Computed values

* alpha-Si3N4: PBE+D3(BJ) (remark: doubtful: it includes the strain energy of another functional's geometry) formation energy from the elements -1.12 eV/atom [experiment: formation enthalpy -828.7 kJ/mol (powder, 298.15 K, fluorine combustion calorimetry)]
* AlGa7As4Sb4 [Pm]: r²SCAN formation energy from the elements -0.32 eV/atom